First-principles data

ScZrRuFe in F-43m, -1.5% biaxial strain in the (001) plane
functional: PET-OMat-S (machine-learned potential)
energy relative to the unstrained structure: 6.602 meV/atom
mean in-plane stress σ∥ (positive = tensile): -4.410 GPa

RhIrCu6 in P4/mmm
functional: DFT (PBEsol)
K0: 206 GPa

ScNb2Zn in P4/mmm
functional: HISS
density of states within about 0.2 eV of the Fermi energy: 0.736 states/eV per atom

TiIr2 in Cmmm
functional: rSCAN
remark: doubtful: it includes the strain energy of another functional's geometry
formation energy: -0.86 eV atom⁻¹

Nb2Mn in I4/mcm
functional: r2SCAN+rVV10
net magnetization: 0.49 μB/atom

LaZnPO in P4/nmm
functional: LAK
remark: doubtful: it includes the strain energy of another functional's geometry
formation energy: -2.13 eV atom⁻¹

BiSbSTe2 in C2/m
functional: HSE06+D3(BJ)
remark: doubtful: the gap is so narrow that the bands may be crossed or inverted
theoretical band gap: 0.05 eV

In4AlAsBi4 in R3m
functional: r2SCAN meta-GGA
formation energy: -0.09 eV atom⁻¹

InAu2Bi in Pm, at 8 GPa
functional: DFT (PBEsol)
softest optical mode frequency at q = 0 (negative if unstable): 35.37 cm-1

CsNO2 in Imm2
functional: mBJ
remark: doubtful
hole effective mass (harmonic mean over directions): 5.438 m_0

ZnScAsSe in R3m
functional: DFT (PBEsol)
K0: 57 GPa

KIF6 in R-3
functional: DFT (PBEsol)
softest optical mode frequency at q = 0 (negative if unstable): -41.51 cm-1
mean electronic dielectric constant ε∞: 2.379
isotropically averaged refractive index n(λ → ∞): 1.542
signed birefringence (nε − nω): 0.031

YZnAsS in R-3m
functional: DFT-LDA
remark: doubtful: it includes the strain energy of another functional's geometry
formation energy: -1.18 eV atom⁻¹

PtNiGa in P63/mmc
functional: MACE-MPA-0 (machine-learned potential)
atomic volume: 13.6 A^3/atom

In6P3SbAs2 in C2/m
functional: GAM
remark: doubtful: the cell and its end members may not have kept one structure
excess enthalpy over a mechanical mixture of C2/m In2PSb and C2/m In2PAs: 7.156 meV/atom

BeZnS2 in P-4m2
functional: r2SCAN meta-GGA
excess enthalpy over a mechanical mixture of F-43m ZnS and F-43m BeS: 31.29 meV/atom

Mo2PtCu in Pmm2
functional: PET-OMat-S (machine-learned potential)
remark: without LO-TO splitting
highest optical phonon frequency at Γ: 226 cm-1

BaSrCdMoO6 in F-43m
functional: LDA+U
theoretical band gap: 2.49 eV

AuAlS2 in Pccm
functional: PET-OMat-S+D3(BJ) (machine-learned potential)
atomic volume: 21.6 A^3/atom

Cu2ZnSnSe2S2 in Pmn21
functional: PBEsol+D3(BJ)
remark: doubtful: it includes the strain energy of another functional's geometry
formation energy: -0.40 eV atom⁻¹

β-ZrSi in Cmcm, +2.4% uniaxial strain along [010], other dimensions held
functional: HISS
remark: without LO-TO splitting
highest optical phonon frequency at Γ: 402 cm-1

Ga4N2AsSb in P3m1
functional: DFT (PBEsol)
atomic volume: 17.1 A^3/atom

SrCaCu2 in Amm2
functional: vdW-DF-cx
density of states within about 0.2 eV of the Fermi energy: 0.558 states/eV per atom
average electron speed at the Fermi level: 5.114 10⁵ m/s

BaYF5 in P4/mmm, -2.25% biaxial strain in the (001) plane
functional: DFT (PBEsol)
theoretical Eg (direct): 6.535 eV

LaPtAs in I41md, +3% biaxial strain in the (110) plane
functional: HSE06 hybrid DFT
remark: without LO-TO splitting
highest optical phonon frequency at Γ: 215 cm-1

ZnIn4As4Se in R3m
functional: r2SCAN meta-GGA
remark: without LO-TO splitting
highest optical phonon frequency at Γ: 248 cm-1

orthorhombic LaInO3
functional: SevenNet-0 (machine-learned potential)
atomic volume: 14.5 A^3/atom
lab value: volume = 13.97 Å³/atom (295 K, diffraction)

Mn6Bi3SeS2 in C2/m
functional: HSE06 hybrid DFT
density of states within about 0.4 eV of the Fermi energy: 0.191 states/eV per atom
spin polarization around the Fermi energy: 11.09 %
largest atomic spin magnetic moment: 4.577 μ_B
excess enthalpy over a mechanical mixture of R-3m Mn2BiS and R-3m Mn2BiSe: 1.848 meV/atom

Sc2S in P4/nmm, +1.5% biaxial strain in the (100) plane
functional: r2SCAN meta-GGA
theoretical band gap: 0.00 eV

SrAlInSnO6 in R3, -1% biaxial strain in the (11-20) plane
functional: r2SCAN meta-GGA
ε(0): 8.9

Mg2PbGeP2As2 in C2
functional: HSE06 hybrid DFT
theoretical band gap: 1.29 eV

SiP in P-3m1, +1% biaxial strain in the (0001) plane
functional: PET-OMat-S+D3(BJ) (machine-learned potential)
atomic volume: 19.4 A^3/atom
lab value: unstrained SiP (Cmc21): volume = 20.64 Å³/atom (293 K, diffraction)